With rev-vdW-DF2, we obtain for W2Se3Te (P3m1, No. 156) (8 GPa) a CBM effective mass of 0.38 m_0.
With PBE, we obtain for Sc4GeAlC2 (P-6m2, No. 187) (+3% strain applied along the [0001] axis) a DOS within ~0.2 eV of EF of 0.451 states/eV per atom, an elastic strain energy of 8.423 meV/atom and a stress along the uniaxial loading direction (positive for tension) of 5.175 GPa.
With r²SCAN+D3(BJ)-ATM, we obtain for Lu2Hf2O7 pyrochlore a formation energy from the elements of -3.80 eV/atom.
Calculations on BN (P-6m2, No. 187) ((0001)-plane biaxial strain: +2%) with GFN1-xTB (tight binding) (remark: doubtful) yield a CBM effective mass of 1.56 m_0.
With PET-MAD-S 1.6+D3(BJ) (machine-learned potential), we obtain for NaOH (P21/m, No. 11) a mean atomic volume of 9.6 A^3/atom. In the lab, it shows a volume of 10.98 Å³/atom (diffraction).
Calculations on KIn2Cl3 (Immm, No. 71) with PBEsol yield a lowest ω_opt(Γ) (< 0 if imaginary) of -55.93 cm-1, a relative permittivity εr (electronic contribution, averaged over directions) of 4.447 and an orientationally averaged refractive index in the long-wavelength limit of 2.109.
With r²SCAN+rVV10, we obtain for PbO (Pmn21, No. 31) ((010)-plane biaxial strain: +1.5%) an elastic strain energy of 1.682 meV/atom and a mean in-plane stress σ∥ (positive = tensile) of 1.196 GPa.
With LDA, we obtain for WPt (P4/nmm, No. 129) a Fermi-level density of states of 0.520 states/eV per atom and a mean carrier speed at the Fermi energy of 5.859 10⁵ m/s.
Calculations on TiSiO4 (P2, No. 3) with rigid-ion Morse (force field) (remark: without LO-TO splitting) yield a top zone-centre optical mode of 1028 cm-1.
With optB88-vdW, we obtain for CdSn2GeO4 (Cm, No. 8) (1.5 GPa) a CBM effective mass of 0.93 m_0.
Calculations on Y4AlN5 (R-3m, No. 166) with PBEsol yield a computed band gap of 0.22 eV.
Calculations on KLiSnN2 (P-4m2, No. 115) ((100)-plane biaxial strain: -1%) with r2SCAN yield a mean atomic volume of 16.9 A^3/atom.
Calculations on BaCaF4 (R-3m, No. 166) with PBE+D3(BJ) yield a mean atomic volume of 16.9 A^3/atom.
With LDA+SOC, we obtain for an atomically thin sheet of Mo2ReS3Se3 (remark: doubtful) a work function φ of 4.40 eV.
With PBE, we obtain for SrRuO3 (Pnma) (+1.2% biaxial strain in the (100) plane) a DOS within ~0.4 eV of EF of 0.850 states/eV per atom.
With PBE+D3(BJ), we obtain for Bi2TeSe (P3m1, No. 156) a formation energy from the elements of -0.26 eV/atom.
Calculations on AgBiTa2O7 (P4/mmm, No. 123) with HSE06@PBE yield a computed direct gap Eg,dir of 3.623 eV.
Calculations on an atomically thin sheet of TiSnS4 (under an in-plane biaxial strain of +1.2%) with PBE yield an ionization potential (IP) of 6.52 eV.
Calculations on Mg2ZnO3 (P-3m1, No. 164) (-0.5% strain applied along the [0001] axis) with PBEsol+D3(BJ) yield a lowest ω_opt(Γ) (< 0 if imaginary) of 149.6 cm-1, a relative permittivity εr (electronic contribution, averaged over directions) of 3.747, an orientationally averaged refractive index in the long-wavelength limit of 1.936 and a birefringence Δn (ne − no) of -0.023.
Calculations on Ni3Ag3Sn2 (Pmm2, No. 25) with PBEsol yield a largest Ni–ligand distance in the first coordination shell of 3.023 Å.
Calculations on NbAl5 (R-3c, No. 167) with MACE-MPA-0 (machine-learned potential) yield a Hill-averaged shear modulus GH of 74.76 GPa, a VRH-averaged elastic modulus E of 188.0 GPa, an elastic stiffness constant C11 of 200.9 GPa, an elastic stiffness constant C12 of 84.84 GPa, an elastic stiffness constant C13 of 75.63 GPa and an elastic stiffness constant C33 of 304.3 GPa.
Calculations on ZrTiSi2 (Pmn21, No. 31) ((001)-plane biaxial strain: +1%) with RPBE yield a computed band gap of 0.00 eV.
With MACE-MPA-0 (machine-learned potential), we obtain for LiCa2InO4 (P4/mmm, No. 123) a K0 of 88 GPa.
Calculations on MgAg2GeTe4 (I-4, No. 82) with PET-MAD-S 1.6 (machine-learned potential) yield an elastic stiffness constant C44 of 18.31 GPa.